First-principles data

Compound	Space group	Case	Method	Remark	Cell volume per atom [Å³ per atom]	expt.
CaCuOS	Pmmm	-	MACE-MPA-0 (machine-learned potential)	-	16.7	-
LuRu3B2	P6/mmm	-	r²SCAN	-	12.9	volume = 12.88 Å³/atom (diffraction)
Fe5Co4Mn	P4/mmm	-	LDA	-	10.5	-
Na2CuClBr2	P3m1	-	PET-OMat-S (machine-learned potential)	-	23.3	-
t-zirconium(IV) oxide	-	-	rigid-ion Morse (force field)	doubtful	11.0	volume = 11.13 Å³/atom (diffraction)
L10 iron palladium	-	at 10 GPa	PBE	-	13.2	-
gallium monophosphide (GaP)	R-3m	-1.6% biaxial strain in the (10-10) plane	CHGNet 0.3.0 (machine-learned potential)	-	20.7	unstrained GaP (F-43m): volume = 20.24 Å³/atom (diffraction)
MoCoNi	I4mm	-	MACE-MPA-0 (machine-learned potential)	-	12.5	-
niobium(IV) sulfide (NbS2)	P-3m1	-	PBE+D3(BJ)	-	18.2	-
ordered NbSe1.5Te0.5	P3m1	+2% biaxial strain in the (0001) plane	PBE+D3(BJ)	-	22.3	-
Pb4C3Ge	P-4m2	at 4 GPa	PET-OMat-S (machine-learned potential)	-	21.2	-
ordered Sc0.5In0.5N	Cm	-	PET-OMat-S (machine-learned potential)	-	12.3	-
Ti6GaBSb	P-6	-	SevenNet-0 (machine-learned potential)	-	16.1	-
KYIn2Bi2	Pmm2	at 3 GPa	LDA	-	26.9	-
NbMo3S7Se	P3m1	-	GFN1-xTB (tight binding)	doubtful: it relaxed to a cell whose proportions differ from the given one's by over 8%	17.6	-
B2 ruthenium monoaluminide	-	+2.4% uniaxial strain along [001]	SevenNet-l3i5 (machine-learned potential)	-	13.7	unstrained RuAl (Pm-3m): volume = 13.39 Å³/atom (diffraction)